Calculated properties

Within RS-DDH, K2MnCl6 in Fm-3m is found to have a calculated largest eigenvalue gap in the neighborhood of the Fermi level of 2.700 eV, a calculated gap between the highest occupied and lowest unoccupied levels of 2.700 eV and a highest spin magnetic moment among all atomic sites of 3.291 μB. Within r²SCAN+rVV10, orthorhombic MgSiN$_{2}$ in Pna2$_{1}$, #33 is found to have a calculated largest eigenvalue gap in the neighborhood of the Fermi level of 4.731 eV and a calculated gap between the highest occupied and lowest unoccupied levels of 4.731 eV. Experiment gives MgSiN2 (Pna21) a band gap of 5.6 eV (wurtzite-type superstructure, orthorhombic, powder, X-ray absorption and emission spectroscopy). A neutral Te self-interstitial (Te$_\text{i}$) in ZnHg$_{2}$CdTe$_{4}$ in P-4m2, #115 (simulation box of 32 atoms) was studied in HSE06, where its calculated largest eigenvalue gap in the neighborhood of the Fermi level equals 0.804 eV and its calculated gap between the highest occupied and lowest unoccupied levels equals 0.804 eV. Br substituting for Se (site 2 of 2) in Pb6SSe2Te3 in P3m1 (1 in 8) was studied in r2SCAN, where its calculated largest eigenvalue gap in the neighborhood of the Fermi level equals 0.688 eV and its calculated gap between the highest occupied and lowest unoccupied levels equals 0.000 eV. Within WC, Sb substituting for Mg in Rb3MgH5 in I4/mcm (1 in 4) (remark: doubtful) is found to have a calculated largest eigenvalue gap in the neighborhood of the Fermi level of 0.983 eV. Within HSE06, Be substituting for Ni in BaNiO3 in P63mc (1 in 6) is found to have a calculated largest eigenvalue gap in the neighborhood of the Fermi level of 1.433 eV, a calculated gap between the highest occupied and lowest unoccupied levels of 1.278 eV, a cell spin magnetic moment of 2 μB and a highest spin magnetic moment among all atomic sites of 0.699 μB. Within r2SCAN, Sn substituting for Ga (site 2 of 2) in Ga3AlP2Sb2 in Cmm2 (1 in 12) is found to have a calculated largest eigenvalue gap in the neighborhood of the Fermi level of 0.476 eV and a calculated gap between the highest occupied and lowest unoccupied levels of 0.000 eV. Pb substituting for Bi in MnBiSe2I in C2/m (1 in 6) was studied in TPSSh (remark: not the ground state), where its calculated largest eigenvalue gap in the neighborhood of the Fermi level equals 1.368 eV, its cell spin magnetic moment equals 29 μB and its highest spin magnetic moment among all atomic sites equals 4.506 μB. P substituting for S in Mg6SSe5 in C2/m (1 in 4) was studied in PBEsol+D3, where its calculated largest eigenvalue gap in the neighborhood of the Fermi level equals 1.662 eV and its calculated gap between the highest occupied and lowest unoccupied levels equals 0.000 eV. Cd replacing Hg (Cd$_\text{Hg}$) in HgP$_{2}$ in Pna2$_{1}$, #33 (6.25% Cd substitution) was studied in HISS (remark: doubtful: the k-points may have missed a band edge, or a crossing of bands), where its calculated largest eigenvalue gap in the neighborhood of the Fermi level equals 2.378 eV and its calculated gap between the highest occupied and lowest unoccupied levels equals 2.378 eV. Within r²SCAN+D3(BJ), a neutral vacant Na site (Va$_\text{Na}$) (site 2 of 2) in Na$_{3}$BrI$_{2}$ in Immm, #71 (simulation box of 30 atoms) is found to have a calculated largest eigenvalue gap in the neighborhood of the Fermi level of 4.498 eV and a calculated gap between the highest occupied and lowest unoccupied levels of 0.000 eV. Within CAM-B3LYP, As substituting for Si in Mg2SiO4 in Fd-3m (1 in 8) (remark: doubtful) is found to have a calculated largest eigenvalue gap in the neighborhood of the Fermi level of 4.670 eV. As measured, undoped Mg2SiO4 (forsterite, Pnma) has a band gap of 7.8 eV. Within DSH, Mn substituting for Te (4-fold site) in Te4O9 in R-3 (1 in 8) is found to have a calculated largest eigenvalue gap in the neighborhood of the Fermi level of 3.345 eV, a calculated gap between the highest occupied and lowest unoccupied levels of 3.345 eV, a cell spin magnetic moment of 3 μB and a highest spin magnetic moment among all atomic sites of 3.437 μB. A neutral Zr interstitial in Hf2ZrTiO8 in P-42m (24-atom cell) was studied in r2SCAN, where its calculated largest eigenvalue gap in the neighborhood of the Fermi level equals 2.599 eV and its calculated gap between the highest occupied and lowest unoccupied levels equals 1.271 eV. Ga replacing Ge (Ga$_\text{Ge}$) in SnLi$_{2}$GeS$_{4}$ in Cm, #8 (1 out of 4) was studied in HSE06, where its calculated largest eigenvalue gap in the neighborhood of the Fermi level equals 2.270 eV and its calculated gap between the highest occupied and lowest unoccupied levels equals 0.000 eV. Within SOGGA11, Ti replacing Ga (Ti$_\text{Ga}$) (site 2 of 2) in Ga$_{4}$CaO$_{7}$ in C2/c, #15 (1 out of 8) is found to have a calculated largest eigenvalue gap in the neighborhood of the Fermi level of 3.749 eV and a calculated gap between the highest occupied and lowest unoccupied levels of 0.000 eV. A neutral Gd vacancy in KGdTe2 in R-3m (28-atom cell) was studied in HSE06 (remark: doubtful: the k-points may have missed a band edge, or a crossing of bands), where its calculated largest eigenvalue gap in the neighborhood of the Fermi level equals 2.009 eV. Within r2SCAN, YSeO$_{3}$F in P2$_{1}$/m, #11 is found to have a calculated largest eigenvalue gap in the neighborhood of the Fermi level of 4.451 eV and a calculated gap between the highest occupied and lowest unoccupied levels of 4.451 eV. Within HSE12s, ZnBa$_{2}$O$_{3}$ in C2/c, #15 is found to have a calculated largest eigenvalue gap in the neighborhood of the Fermi level of 4.786 eV and a calculated gap between the highest occupied and lowest unoccupied levels of 4.786 eV. A neutral B vacancy in Al2GaB3N6 in P31m (36-atom cell) was studied in B3LYP (remark: doubtful: the moment doesn't fit the electron count, so bands are partly filled on this k-mesh), where its calculated largest eigenvalue gap in the neighborhood of the Fermi level equals 3.822 eV, its calculated gap between the highest occupied and lowest unoccupied levels equals 0.000 eV, its cell spin magnetic moment equals 1.5 μB and its highest spin magnetic moment among all atomic sites equals 0.436 μB. Within DD-RSH-CAM, Cd substituting for Zn (site 1 of 6) in AgZn3InS5 in P1 (1 in 12) is found to have a calculated largest eigenvalue gap in the neighborhood of the Fermi level of 3.007 eV and a calculated gap between the highest occupied and lowest unoccupied levels of 3.007 eV. Within HSE06, Au replacing Ge (Au$_\text{Ge}$) in CdGeP$_{2}$ chalcopyrite (1 out of 10) is found to have a calculated largest eigenvalue gap in the neighborhood of the Fermi level of 1.120 eV and a calculated gap between the highest occupied and lowest unoccupied levels of 0.000 eV. When undoped CdGeP2 (I-42d) is measured, the band gap is 1.8 eV. OsYRa$_{2}$O$_{6}$ in Fm-3m, #225 was studied in HSE06 (remark: not the ground state), where its calculated largest eigenvalue gap in the neighborhood of the Fermi level equals 1.816 eV, its calculated gap between the highest occupied and lowest unoccupied levels equals 1.816 eV and its highest spin magnetic moment among all atomic sites equals 2.180 μB. Within DSH, InAgS$_{2}$ in R3m, #160 is found to have a calculated largest eigenvalue gap in the neighborhood of the Fermi level of 1.874 eV and a calculated gap between the highest occupied and lowest unoccupied levels of 1.874 eV. When InAgS2 (chalcopyrite, I-42d) is measured, the band gap is 1.87 eV (direct).